Calculated properties

We ran PBE+D3(BJ) on W4SSe7 (space group P3m1) and found that its calculated electronic band gap is 0.74 eV.
Measurements on O5Ta2 (phase not stated) find a band gap of 3.9 eV. We ran DFT (PBEsol) on O5Ta2 (space group I4/mmm) and found that its calculated electronic band gap is 1.66 eV.
We ran MS2 on SnGeSe2 (space group Pmc21) and found that its calculated electronic band gap is 0.74 eV.
In experiments on AgCl (Fm-3m), the band gap is 3.0 eV. When AgCl (space group F-43m) is calculated with GW (G0W0@PBEsol), the calculated electronic band gap is 2.59 eV.
When AlN3ScY (space group P3m1) is calculated with GW (G0W0@PBE), the calculated electronic band gap is 1.08 eV.
We ran r2SCAN+rVV10 on AlBi2Cl2Pd3 (space group I-4m2) (at p = 2 GPa) and found that its calculated electronic band gap is 0.00 eV.
We ran HSE03 on a 2D sheet of ordered MoSe0.5S1.5 and found that its calculated electronic band gap is 2.17 eV.
We ran hybrid DFT (HSE06) on Ba2O6RuTi (space group I4/mmm) (using the Sr2TiRuO6 cell parameters) and found that its calculated electronic band gap is 0.00 eV.